DFT results

Crystal & Symmetry & System & Functional & Remark & Result & lab value \\
\hline
orthorhombic ordered Ge$_{0.375}$Si$_{0.625}$ & Amm2 & - & GGA-PBEsol & - & mass density 3.549 g/cm3; ⟨d$_{NN}$⟩ 2.374 Å; a 3.899 Å; lattice parameter b 7.802 Å; unit cell dimension c 11.02 Å; average Ge-site bond length (4 nearest neighbors) 2.407 Å & - \\
diamond-structure Pb & Fd-3m & - & r²SCAN & - & mass density 8.280 g/cm3; ⟨d$_{NN}$⟩ 3.000 Å; a 6.927 Å; average Pb-site bond length (4 nearest neighbors) 3.000 Å & Pb (Fm-3m): density 11.34 g/cm³ (cast) \\
rhombohedral ZrMoSiN & R3m & - & DFT-LDA & - & mass density 6.944 g/cm3; ⟨d$_{NN}$⟩ 2.256 Å; a 3.168 Å; unit cell dimension c 18.92 Å; average Mo-site bond length (3 nearest neighbors) 2.104 Å & - \\
InP & - & (110) biaxial strain, ε = -1.2% & GGA-PBE & - & mass density 4.678 g/cm3; ⟨d$_{NN}$⟩ 2.556 Å; minimum distance from In to its nearest neighbors 2.556 Å; longest In bond length in the first coordination shell 2.568 Å; (110) out-of-plane strain 0.830 % & unstrained InP (zincblende, F-43m): density 4.78 g/cm³ \\
Fe7Pt & Im-3m & - & DFT-LDA & - & mass density 10.71 g/cm3; ⟨d$_{NN}$⟩ 2.453 Å; a 5.664 Å; average Pt-site bond length (8 nearest neighbors) 2.453 Å & - \\
rhombohedral ZnMnSSe & R3m & - & GGA-PBEsol & not the ground state & mass density 5.553 g/cm3; ⟨d$_{NN}$⟩ 2.562 Å; a 3.644 Å; unit cell dimension c 18.05 Å; average Zn-site bond length (6 nearest neighbors) 2.582 Å & - \\
trigonal ordered CdS$_{0.5}$Se$_{0.5}$ & P3m1 & - & r²SCAN & - & mass density 5.133 g/cm3; ⟨d$_{NN}$⟩ 2.577 Å & - \\
CdI2-type PtSe$_{2}$ & - & - & PBE+D3(BJ) & - & mass density 9.906 g/cm3; ⟨d$_{NN}$⟩ 2.527 Å; a 3.772 Å; unit cell dimension c 4.801 Å; average Se-site bond length (3 nearest neighbors) 2.527 Å & density 9.53 g/cm³, a = 3.728, c = 5.081 Å (Cd(OH)2 type, 293 K, X-ray powder diffraction) \\
tetragonal RuVNi$_{2}$Si$_{8}$ & P4/mmm & - & GGA-PBE & - & mass density 4.798 g/cm3; ⟨d$_{NN}$⟩ 2.376 Å; a 5.137 Å; unit cell dimension c 6.481 Å; average V-site bond length (8 nearest neighbors) 2.517 Å & - \\
rhombohedral AgBiSeTe & R3m & - & GGA-PBEsol & - & mass density 6.828 g/cm3; ⟨d$_{NN}$⟩ 2.768 Å; a 4.808 Å; unit cell dimension c 19.07 Å; average Ag-site bond length (4 nearest neighbors) 2.781 Å & - \\
orthorhombic GeS & Cmcm & - & rev-vdW-DF2 & - & mass density 4.311 g/cm3; ⟨d$_{NN}$⟩ 2.387 Å; a 3.866 Å; lattice parameter b 10.80 Å; unit cell dimension c 3.865 Å; average Ge-site bond length (5 nearest neighbors) 2.666 Å & GeS (amorphous): density 3.31 g/cm³ (red-brown form, specific gravity) \\
rhombohedral Bi$_{2}$FeAlO$_{6}$ & R3 & +2.4% uniaxial deformation along [1$\bar{1}$00] & GGA-PBE & not the ground state & mass density 7.926 g/cm3; ⟨d$_{NN}$⟩ 1.980 Å; minimum distance from Bi to its nearest neighbors 2.217 Å; mean ε$_{trans}$ -0.451 % & - \\
SnSiO4 & Cmmm & - & GGA-PBE & - & mass density 5.708 g/cm3; ⟨d$_{NN}$⟩ 1.854 Å; a 6.328 Å; lattice parameter b 6.506 Å; unit cell dimension c 2.979 Å; average Si-site bond length (6 nearest neighbors) 1.846 Å & - \\
monoclinic Sc$_{3}$NiBC$_{3}$ & Cm & - & GGA-PBE & - & mass density 4.275 g/cm3; ⟨d$_{NN}$⟩ 1.887 Å; a 12.99 Å; lattice parameter b 3.403 Å; unit cell dimension c 4.485 Å; β (conventional cell) 109.6 degrees & - \\
HAsSe3 & R-3 & - & PBE+D3(BJ) & - & mass density 5.848 g/cm3; ⟨d$_{NN}$⟩ 2.158 Å; a 6.393 Å; unit cell dimension c 15.06 Å; average distance from the Se site to its first coordination shell 2.029 Å & - \\
VSnSSe3 & Pm & - & PBE+D3(BJ) & - & mass density 5.546 g/cm3; ⟨d$_{NN}$⟩ 2.491 Å; a 5.719 Å; lattice parameter b 3.505 Å; unit cell dimension c 6.554 Å; β (conventional cell) 91.74 degrees & - \\
tetragonal Ag$_{2}$Sb & P4/nmm & - & GGA-PBEsol & - & mass density 9.244 g/cm3; ⟨d$_{NN}$⟩ 2.806 Å; a 4.247 Å; unit cell dimension c 6.722 Å; average distance from the Ag site to its first coordination shell 2.928 Å & - \\
tetragonal Ir$_{3}$Ni$_{2}$Si$_{10}$ & I4/mmm & - & GGA-PBE & - & mass density 7.335 g/cm3; ⟨d$_{NN}$⟩ 2.407 Å; a 3.963 Å; unit cell dimension c 28.10 Å; average Ir-site bond length (8 nearest neighbors) 2.465 Å & - \\
hexagonal PtSSe & P6$_{3}$mc & - & PBE+D3(BJ) & - & mass density 9.043 g/cm3; ⟨d$_{NN}$⟩ 2.484 Å; a 3.486 Å; unit cell dimension c 10.68 Å; average Pt-site bond length (6 nearest neighbors) 2.503 Å & - \\
tetragonal MgZrO$_{3}$ & P4mm & - & PBE+D3(BJ) & - & mass density 3.800 g/cm3; ⟨d$_{NN}$⟩ 2.008 Å; a 3.892 Å; unit cell dimension c 4.716 Å; average Zr-site bond length (5 nearest neighbors) 2.034 Å & - \\
trigonal ordered Al$_{0.5}$In$_{0.5}$N & P3m1 & - & rev-vdW-DF2 & - & mass density 5.752 g/cm3; ⟨d$_{NN}$⟩ 1.996 Å; a 3.239 Å; unit cell dimension c 16.19 Å; average distance from the In site to its first coordination shell 2.126 Å & - \\
beta-PtTi & - & - & GGA-PBEsol & - & mass density 13.03 g/cm3; ⟨d$_{NN}$⟩ 2.719 Å; a 3.140 Å; average Pt-site bond length (8 nearest neighbors) 2.719 Å & a = 3.192 Å (diffraction) \\
tetragonal PbGeSi$_{14}$ & P$\bar{4}$2m & - & GGA-PBEsol & - & mass density 3.297 g/cm3; ⟨d$_{NN}$⟩ 2.381 Å; a 5.533 Å; unit cell dimension c 11.07 Å; average Pb-site bond length (4 nearest neighbors) 2.577 Å & - \\
trigonal ordered TiSe$_{0.5}$Te$_{1.5}$ & P$\bar{3}$m1 & - & PBE+D3(BJ) & - & mass density 6.222 g/cm3; ⟨d$_{NN}$⟩ 2.697 Å; a 3.634 Å; unit cell dimension c 26.02 Å; average Ti-site bond length (6 nearest neighbors) 2.719 Å & - \\
orthorhombic CdZn$_{5}$S$_{6}$ & Amm2 & - & PBE+D3(BJ) & - & mass density 3.826 g/cm3; ⟨d$_{NN}$⟩ 2.247 Å; a 6.842 Å; lattice parameter b 3.879 Å; unit cell dimension c 20.66 Å; average distance from the S site to its first coordination shell 2.254 Å & - \\
In3GaN4 & P3m1 & - & GGA-PBEsol & - & mass density 6.746 g/cm3; ⟨d$_{NN}$⟩ 2.072 Å; a 3.448 Å; unit cell dimension c 11.24 Å; shortest Ga–X distance (X any atom) 1.929 Å & - \\
TiMoN2 & P-3m1 & - & GGA-PBEsol & - & mass density 7.422 g/cm3; ⟨d$_{NN}$⟩ 2.128 Å; a 2.833 Å; unit cell dimension c 5.531 Å; average Ti-site bond length (6 nearest neighbors) 2.114 Å & - \\
monoclinic CaSn$_{2}$CdO$_{4}$ & Pm & - & DFT-LDA & - & mass density 5.421 g/cm3; ⟨d$_{NN}$⟩ 2.124 Å; a 5.064 Å; lattice parameter b 3.668 Å; unit cell dimension c 7.701 Å; β (conventional cell) 103.5 degrees & - \\
anatase-type SnO$_{2}$ & - & external pressure of 9 GPa & GGA-PBEsol & - & mass density 6.385 g/cm3 & SnO2 (rutile, P42/mnm) at ambient pressure: density 6.85 g/cm³ \\
cubic La$_{4}$BiSb$_{3}$ & Pm$\bar{3}$m & -0.75% uniaxial deformation along [001] & r²SCAN & - & mass density 6.606 g/cm3; ⟨d$_{NN}$⟩ 3.268 Å; minimum distance from Bi to its nearest neighbors 3.268 Å; longest Bi bond length in the first coordination shell 3.296 Å; mean ε$_{trans}$ 0.088 % & - \\
monoclinic TaNb$_{2}$AsO$_{10}$ & Pm & - & r²SCAN & - & mass density 4.667 g/cm3; ⟨d$_{NN}$⟩ 1.823 Å; a 5.080 Å; lattice parameter b 3.458 Å; unit cell dimension c 12.20 Å; β (conventional cell) 92.14 degrees & - \\
cubic ordered InSb$_{0.75}$As$_{0.25}$ & P$\bar{4}$3m & - & GGA-PBEsol & - & mass density 5.657 g/cm3; ⟨d$_{NN}$⟩ 2.731 Å; a 6.415 Å; average In-site bond length (4 nearest neighbors) 2.779 Å & - \\